beta-zinc diphosphide in P2₁/c, Au_{P} (site 4 of 4), 1 of 16 replaced
functional: r²SCAN
lattice parameter a: 8.717 Å
lattice parameter b: 7.269 Å
unit-cell parameter c: 7.757 Å
⟨d⟩ from the doped site to its 4 NNs: 2.558 Å
change in average atomic volume: 2.033 %

cubic perovskite BaMoO₃, Ge_{Mo}, 25% Ge-doped
functional: r²SCAN
lattice parameter a: 4.008 Å
⟨d⟩ from the doped site to its 6 NNs: 1.932 Å
change in average atomic volume: -2.256 %

TlGeVCl₆ in P312
functional: GGA-PBEsol
lattice parameter a: 6.518 Å
unit-cell parameter c: 6.780 Å

SnSi₂Ge₃ in P4̄m2, C_{Ge} (site 2 of 4), 1 of 12 replaced
functional: r²SCAN
lattice parameter a: 3.976 Å
unit-cell parameter c: 16.92 Å
⟨d⟩ from the doped site to its 4 NNs: 2.023 Å
change in average atomic volume: -5.550 %

Au₄InSn₂ in Pbam, Pt_{Au} (next to 2 Au, 2 In and 3 Sn), 1 of 16 replaced
functional: r²SCAN
lattice parameter a: 7.577 Å
lattice parameter b: 10.25 Å
unit-cell parameter c: 4.071 Å
⟨d⟩ from the doped site to its 7 NNs: 2.748 Å
change in average atomic volume: -0.964 %

TiTaMo3 in Fmm2
functional: r²SCAN
lattice parameter a: 3.184 Å
lattice parameter b: 4.579 Å
unit-cell parameter c: 22.15 Å
mass density: 10.63 g/cm^3
average nearest-neighbour interatomic distance: 2.700 Å
minimum nearest-neighbour distance: 2.671 Å

γ-molybdenum monocarbide in P6̄m2
functional: r²SCAN
lattice parameter a: 2.915 Å
unit-cell parameter c: 2.821 Å
measured: a = 2.901, c = 2.786 Å (hexagonal, diffraction database reference)

Pd₂GeO₆ in C2/m
functional: r2SCAN+D3(BJ)
lattice parameter a: 12.29 Å
lattice parameter b: 2.971 Å
unit-cell parameter c: 5.593 Å
mass density: 6.254 g/cm^3
average nearest-neighbour interatomic distance: 1.951 Å
conventional unit cell angle β: 97.15 °

4H-BaCrO3 in P63/mmc
functional: GGA-PBEsol
remark: not the ground state
lattice parameter a: 5.599 Å
unit-cell parameter c: 9.157 Å
measured: a = 5.666, c = 9.412 Å (4-layer polytype, 295 K, synchrotron powder X-ray diffraction)

cubic trizirconium tetranitride, F_{N}, 1 of 16 replaced
functional: r²SCAN
lattice parameter a: 6.812 Å
⟨d⟩ from the doped site to its 9 NNs: 2.576 Å
change in average atomic volume: 1.478 %

IrMnO₄ in I4₁md
functional: r²SCAN
lattice parameter a: 6.302 Å
unit-cell parameter c: 6.006 Å

Ga5Al2As6Sb in R3m, Sn substituting for Al (next to 4 As), 1 in 6
functional: r²SCAN
lattice parameter a: 4.095 Å
unit-cell parameter c: 69.73 Å
⟨d⟩ from the doped site to its 4 NNs: 2.656 Å
change in average atomic volume: 1.828 %